DFT results

| compound | symmetry | system | theory | remark | net magnetic moment μ [μB per atom] | experiment |
|---|---|---|---|---|---|---|
| Cr6PdPtN2 | Fm-3m | +4.5% shear strain between [001] and [110] | r2SCAN | doubtful: two programs disagree under PBEsol | 1.08 | - |
| Y3Fe2In | No. 123 | - | TASK | - | 0.60 | - |
| Co2NiIn3 | No. 123 | - | BLYP | - | 0.20 | - |
| Cs2MoOBr5 | No. 107 | under biaxial strain of -3% in the (001) plane | AM05 | - | 0.11 | - |
| Sr2Li2CoO2S2 | I4/mmm | - | PBEsol | - | 0.21 | - |
| PrGaSe2 | No. 6 | - | mBEEF | - | 0.53 | - |
| Co4PtNi | No. 191 | external pressure of 6 GPa | HSE06 | - | 1.53 | - |
| L21 VRu2Si | - | external pressure of 7.5 GPa | r2SCAN+SOC | not the ground state | 0.25 | - |
| Cd2Fe3Si | R-3m | +1.6% biaxial strain in the (0001) plane | HSE06 | - | 1.42 | - |
| MnTiNbAu | No. 99 | - | HSE06 | - | 0.72 | - |
| Ni4Ag | No. 71 | - | r2SCAN | - | 0.54 | - |
| Mn2CoSn | No. 216 | under biaxial strain of +2% in the (111) plane | PBEsol | doubtful: a reported test of magnetic order or of stability may not show what is said of it | 0.75 | unstrained Mn2CoSn (F-43m): saturation moment per atom = 0.745 μB (polycrystal, 5 K, SQUID) |